compound, space group, system, theory, remark, result, observed
Bi2Sb4Se3Te6, -, "ultrathin sheet, in-plane εxx = εyy = +1%", PET-OMat-S+D3(BJ) (machine-learned potential), -, strain energy 1.381 meV per atom; avg. in-plane σ2D (tension > 0) 0.706 N/m, -
AlGa3In2P6, Cm, -1.5% uniaxial strain parallel to [010], PBE0@PBE, -, "calculated direct gap Eg,dir 2.704 eV", -
Ti2ZrPb3O9, Pm, "uniaxial strain ∥ [010]: -1.5%, transverse dimensions constant", GGA-PBE, -, calculated E_gap 2.1 eV, -
rock-salt VC, -, -1.6% isotropic strain within the (001) plane, PET-MAD-S 1.6 (machine-learned potential), -, atomic volume 9 Å³/atom, unstrained VC (Fm-3m): volume 9.14 Å³/atom (diffraction)
CrHgBa3O6, C2/c, -, r2SCAN meta-GGA, -, magnetization M 0.2 Bohr magnetons per atom, -
rhombohedral perovskite CsGeBr3, -, -2% isotropic strain within the (0001) plane, GGA-PBE, without LO-TO splitting, ω_max(Γ) 177 1/cm, "unstrained CsGeBr3 (R3m): highest zone-centre phonon 160 cm⁻¹ (powder, unpolarised Raman)"
GaAlP2, P-4m2, -, GGA-PBEsol, -, bulk modulus B0 86 GPa, -
CsCl-type TlBr, Pm-3m, -, PW91, -, atomic volume 33 Å³/atom, volume 31.52 Å³/atom (diffraction)
alpha-Ti, P6_3/mmc, +1.5% uniaxial strain parallel to [0001], GGA-PBEsol, -, atomic volume 17 Å³/atom, unstrained Ti (P63/mmc): volume 17.64 Å³/atom (diffraction)
V2STe2, P-6m2, -, PET-OMat-S (machine-learned potential), -, atomic volume 23 Å³/atom, -
In5GaNAs5, Cm, -0.75% uniaxial strain along [001], PET-OMat-S (machine-learned potential), -, atomic volume 26 Å³/atom, -
In2AlN3, P-3m1, -, GW (G0W0 from PBEsol), -, calculated E_gap 1.6 eV, -
CsCl-type AlNi, -, -, GGA-PBE, -, electronic density of states near the Fermi level (within about 0.2 eV) 0.424 states/eV per atom; mean Fermi speed 7.240 10⁵ m/s; G_VRH 71.89 GPa; E_Hill 187.6 GPa; single-crystal elastic constant C11 205.4 GPa; single-crystal elastic constant C12 137.2 GPa, "shear modulus 76 GPa, Young's modulus 193 GPa (polycrystal, 295 K), C11 204.6 GPa (single crystal), C12 143.2 GPa (single crystal)"
double perovskite WNiBa2O6, -, +4.5% shear deformation between [110] and [001], GGA-PBEsol, -, magnetization M 0.2 Bohr magnetons per atom, -
thortveitite-type Y2Si2O7, -, -3% isotropic strain within the (100) plane, HSE06@PBE, -, calculated E_gap 6.5 eV, -
Li4NiPdAs4, C2/m, -0.5% biaxial strain in the (001) plane, PET-OMAD-S (machine-learned potential), -, strain energy 0.340 meV per atom; half-trace of the in-plane stress tensor (compression negative) -0.641 GPa, -